[PBE+D3(BJ)] GaInSeTe (space group P-6m2, no. 187): volume = 29.6 Å³/atom
[CHGNet 0.3.0 (machine-learned potential)] γ′-GaNi3, keeping the Ni3Si lattice (remark: without LO-TO splitting): highest zone-center phonon = 254 cm-1
[PET-OMAD-S (machine-learned potential)] Zr4C3N (space group Pm-3m): longitudinal speed of sound in a polycrystal = 7.853 km/s, transverse speed of sound in a polycrystal = 4.716 km/s, elastic Debye temperature = 669.9 K
[PBEsol] HfMoNSi (space group R3m, no. 160): density of states within about 0.2 eV of the Fermi level = 0.740 states/eV per atom, mean Fermi velocity = 3.123 10⁵ m/s
[PBE] SSe5Zn6 (space group Cm, no. 8): electron effective mass = 0.11 m_e
[rev-vdW-DF2] O4Sn3Sr (space group Cm, no. 8): formation energy = -1.69 eV/atom
[PBE] CrGe3La (space group P63/mmc, no. 194), +3% isotropic strain within the (11-20) plane: magnetic moment = 0.29 μB/atom [measured: unstrained CrGe3La (hexagonal, P63/mmc): saturation moment per atom = 0.25 μB]
[r2SCAN] SiTi (space group Fm-3m, no. 225), -1.5% isotropic strain within the (001) plane: volume = 16.1 Å³/atom
[GFN1-xTB (tight binding)] platinum: elastic constant C11 = 198.2 GPa, elastic constant C12 = 190.8 GPa, elastic constant C44 = -23.98 GPa [measured: C11 = 346.7 GPa (fcc, 298 K), C12 = 251 GPa (cubic, single crystal, 298 K), C44 = 76 GPa (fcc)]
[WC] BiSbTe3, two-dimensional crystal: calculated smallest direct gap = 0.985 eV
[PET-OMat-S (machine-learned potential)] Cu2F6KRb (space group Fm-3m, no. 225): shear modulus (Hill average) = 31.69 GPa, Young's modulus (Hill average) = 82.74 GPa, elastic constant C11 = 108.5 GPa, elastic constant C12 = 52.11 GPa, elastic constant C44 = 34.23 GPa, Poisson's ratio (Hill average) = 0.306
[PET-OMat-S (machine-learned potential)] barium triselenide (space group P-421m, no. 113), +3% strain applied along the [100] axis: energy relative to the unstrained cell = 1.910 meV/atom, uniaxial stress, positive in tension = 0.677 GPa